(111) La2Ni3Zn surface [Fmmm] by RPBE -> adsorption energy of COOH by RPBE -1.60 eV, adsorption energy of HCOO by RPBE -2.76 eV, adsorption energy of COOH less that of HCOO by RPBE 1.154 eV
BaMg24Zn7S32 [P-43m] by r²SCANh -> calculated band gap with spin-orbit coupling 4.03 eV, density 2.55 g/cm³, energy above competing phases 58 meV/atom
SbTeSe4 [P2] by r²SCAN+rVV10 -> formation energy -0.1 eV/atom
K3VSe4 [I-42m] by G0W0@r²SCAN (with r²SCAN's spin-orbit coupling added) -> calculated least direct gap by G0W0 with spin-orbit coupling 3.20 eV, calculated excess of the least direct gap over the band gap by G0W0 with spin-orbit coupling 0.06 eV
CdSn7(SCN)8F8 [Cm] by HSE06+D3 -> calculated band gap 3.4 eV
BaMgTe2 [Pnma] by RPBE (remark: +1.09 eV on another face) -> adsorption energy of H by RPBE 1.33 eV
Ca2TeS [I-42d] by hybrid DFT (HSE06) -> calculated band gap 3.2 eV
Mn24ZrSi7O32F16 [Cm] by r²SCAN+U -> density 4.11 g/cm³, energy above competing phases 21 meV/atom
TiNb3C4 [Cmmm], (201) surface by PET-MAD -> adsorption energy of whole H2O by a learned potential, which relaxed the structures -0.61 eV
(100) Cu2Ge3O8 surface [C2/m] by DFT (r2SCAN) -> adsorption energy of whole H2 in r2SCAN -0.10 eV
(001) SrSm2Mo4O16 surface [C2/c], atoms: as cut by DFT (r2SCAN) (remark: 4f levels left out) -> semilocal ionisation energy 4.49 eV, semilocal electron affinity 0.65 eV
(102) UMoC2 surface [Pnma] by DFT (r2SCAN) -> adsorption energy of H by r2SCAN -0.64 eV, adsorption energy of OH by r2SCAN -1.983 eV, adsorption energy of H less that of OH by r2SCAN 1.34 eV
ZnSnSbAs [Cc], point defect In_Zn by a hydrogen-like model (on r²SCAN+rVV10's band mass) (remark: a hydrogen-like estimate) -> defect's donor level by HSE06, below the conduction-band bottom 0.00 eV, defect's deepest level by HSE06, from the nearer band edge 0.00 eV
Y4BeI5 [C2/m] by r²SCAN+rVV10 -> bulk modulus 30 GPa
MnP-type NiSi [Pnma] by DFT (r2SCAN) -> spin polarisation of the current, negative for the minority spin 0.00 %, lowest plasma frequency of any direction 5.06 eV, highest plasma frequency of any direction 5.71 eV, resistivity times mean free path 12.9 10⁻¹⁶ Ω m², resistivity times mean free path, along the best axis 10.9 10⁻¹⁶ Ω m², resistivity times mean free path, along the worst axis 15.2 10⁻¹⁶ Ω m²
K2GeAs2 [Ibam] by DFT (r2SCAN) -> shear modulus 11 GPa, Young's modulus 28 GPa
Cu5Al [P-62m] by DFT (r2SCAN) -> mean energy of a set of vacancies 1.14 eV
Rh2VSn [I4/mmm] by DFT (r2SCAN) -> density 10.24 g/cm³, energy above competing phases -23 meV/atom, states at Fermi level 0.70 per eV per atom
Sc3TeSe [P2_1/m] by r²SCAN, with faces that a learned potential relaxed and DFT didn't -> formation energy of a 5 nm particle, from slabs that a learned potential relaxed and DFT didn't -1.027 eV per atom
ZrCuSiAs-type LaZnAsO by DFT (r2SCAN) -> calculated least direct gap 0.88 eV; vs experimental value: band gap 1.5 eV (tetragonal ZrCuSiAs-type, quoted from earlier work)
(0001) Ba3(AsO4)2 surface [R-3m] by DFT (r2SCAN) -> ionization energy 4.9 eV
Ba8V7O22 [R-3m] by hybrid DFT (HSE06) -> calculated least direct gap 0.74 eV, calculated band gap with spin-orbit coupling 0.35 eV
rock-salt ZrN [Fm-3m] by r²SCAN+rVV10 -> density 7.29 g/cm³, cohesive energy 7.41 eV/atom, states at Fermi level 0.322 per eV per atom; vs experimental value: density 7.349 g/cm³ (NaCl type, X-ray density), cohesive energy 335 kcal/mol
SrSbO2Cl [Cmcm] by G0W0@r²SCAN -> calculated band gap by G0W0 5.16 eV
Sc3AlC2 [P6_3/mmc] by DFT (r2SCAN) -> density 3.14 g/cm³, energy above competing phases 178 meV/atom, cohesive energy 5.63 eV/atom, states at Fermi level 0.44 per eV per atom
Ta44CrB90 [C2/m] by DFT (r2SCAN) (remark: the magnetic order is undecided) -> net magnetic moment 0.0 μB/atom
K2CuNbS4 [Fddd] by DFT (r2SCAN) -> net magnetic moment 0.0 μB/atom
spinel Lu2MgSe4 by hybrid DFT (HSE06) -> calculated band gap 2.3 eV
Mg2SiO4 [Fd-3m] by DFT (r2SCAN) -> density 3.57 g/cm³, energy above competing phases 55 meV/atom, cohesive energy 5.80 eV/atom; vs experimental value: density 3.559 g/cm³ (ringwoodite (γ), single crystal)
BaSrO2 [R-3m] by an optimally tuned hybrid with spin-orbit coupling -> calculated band gap 4.7 eV
Mg8NiAl15O32 [R-3m] by DFT (r2SCAN) -> volume 9 Å³/atom
Y2C2S [C2/c] by DFT (r2SCAN) -> calculated band gap 0.0 eV